Computed values

formula, symmetry, case, theory, volume [Å³ per atom], experiment
SrCuTiO4, "I4mm, No. 107", -, SevenNet-0 (machine-learned potential), 12, -
AgGaSeTe, "Cc, No. 9", -, MACE-MPA-0 (machine-learned potential), 29, -
Na3Ag2NiO4, Pmn21, -, PBE+U, 14, -
Ba2SrTi3O9, "Cmmm, No. 65", under 20 GPa, PET-MAD-S 1.6 (machine-learned potential), 11, -
CuAlO2 (cuprous aluminate), "P4mm, No. 99", -, MACE-MPA-0 (machine-learned potential), 12, CuAlO2 (R-3m): volume = 10.04 Å³/atom (diffraction)
Rb4MnCu3F12, "Amm2, No. 38", -, PBE+U, 15, -
Ba2RuNbO6, "P4/mmm, No. 123", -, GGA-PBE, 14, -
Sc2AlBN4, "Pm, No. 6", -, PET-OMat-S (machine-learned potential), 10, -